Simulation summary

GGA-PBEsol run on La₄O₁₂Ti₃ (R3̄, No. 148), biaxial ε_∥ = +2.25%, (0001) plane finished: calculated VBM–CBM gap = 2.8 eV [observed: unstrained La4O12Ti3 (R-3): band gap = 3.95 eV (powder, diffuse reflectance onset)]
DFT-LDA run on H₂In₂SeTe (P6̄m2, No. 187) finished: ΔH_f = 0.1 eV atom⁻¹